Calculations on SnGeS₃Se in Ima2 with SevenNet-0 (machine-learned potential) yield a compression modulus of 34 GPa.
Calculations on Cd₂Sn₂S₃Te in P3m1 with PET-OMat-S (machine-learned potential) (remark: without LO-TO splitting) yield a maximum zone-center phonon frequency (no LO-TO splitting) of 235 cm^-1.
With LDA, we obtain for Ti₂S₃O in Amm2 ([010] axis strained by +1.6%, remaining dimensions unchanged) a total density of states (TDOS) at EF of 0.074 states/eV per atom and a uniaxial normal stress (compression negative) of 3.955 GPa.
With LDA, we obtain for SiGe in R-3m a Hill-averaged shear modulus GH of 61.58 GPa, a VRH Young's modulus of 148.9 GPa, a stiffness matrix element C11 of 175.6 GPa, a stiffness matrix element C12 of 45.43 GPa and a stiffness matrix element C13 of 35.59 GPa.
Calculations on HfTiZr₂O₈ in P4̄2m ([001] axis strained uniaxially by +3%) with PBE (remark: doubtful) yield an average electron effective mass of 2.55 m₀.
Calculations on TiWAl₂Co₂ in Pm with PBE yield a ρ of 8.315 g/cm3, an average nearest-neighbor distance ⟨dNN⟩ of 2.484 Å, a unit-cell parameter a of 4.785 Å, a cell length b of 4.927 Å, a lattice constant c of 6.836 Å and a conventional unit-cell parameter β of 90.22 degrees.
Calculations on HfTiBr₅Cl₃ in P1 (+3% biaxial strain in (001), no Poisson relaxation) with PBE yield a calculated electronic band gap of 1.65 eV.
Calculations on tantalum in Fm3̄m with PET-OMAD-S (machine-learned potential) (remark: doubtful: the cell is unstable against strain in DFT) yield a stiffness matrix element C11 of 109.4 GPa, a stiffness matrix element C12 of 247.3 GPa and a stiffness matrix element C44 of 25.08 GPa.
Calculations on In₂Ga₃AlN₆ in Cm ((100) plane strained biaxially by -1.5%) with GFN1-xTB (tight binding) yield a volume per atom of 13.9 Å³ per atom.
Measurements on GaSb (F-43m) find a highest zone-centre phonon of 226 cm⁻¹ (by Raman scattering, on a bulk sample). With LDA, we obtain for cubic gallium antimonide (remark: without LO-TO splitting) a maximum zone-center phonon frequency (no LO-TO splitting) of 227 cm^-1.
With LDA, we obtain for a freestanding sheet of HfZrP₂I₂ an average nearest-neighbor distance ⟨dNN⟩ of 2.701 Å, a vertical height h between the lowest and highest atoms of 7.590 Å, a unit-cell parameter a of 4.005 Å and a ⟨d⟩ from the P site to its 4 NNs of 2.557 Å.
Calculations on CdZnSSe in P3m1 with PET-OMat-S (machine-learned potential) yield a volume per atom of 24.9 Å³ per atom.
With MACE-MPA-0 (machine-learned potential), we obtain for CsK₂ in P6₃/mmc ((0001) plane strained biaxially by -2%) an E_strain of 2.004 meV per atom and an average in-plane stress (tensile positive) of -0.183 GPa.
With PBEsol+U, we obtain for ilmenite-type zinc metasilicate a total-energy difference E − E_Imm2 of -98.66 meV per atom.
With PBEsol, we obtain for ordered Mo₀.₅W₀.₅N in P6̄m2 (P6̄m2-type order, 25% pairs of dissimilar atoms) an electronic DOS in a window of about ±0.4 eV centered on the Fermi energy of 0.553 states/eV per atom and a ΔE relative to the P6̄m2 ordered structure (8% unlike pairs) of -12.96 meV per atom.
Calculations on L12 Au3Ag in Pm-3m with LDA (remark: doubtful) yield an electronic DOS in a window of about ±0.2 eV centered on the Fermi energy of 0.253 states/eV per atom and a mean Fermi speed of 10.52 10⁵ m/s.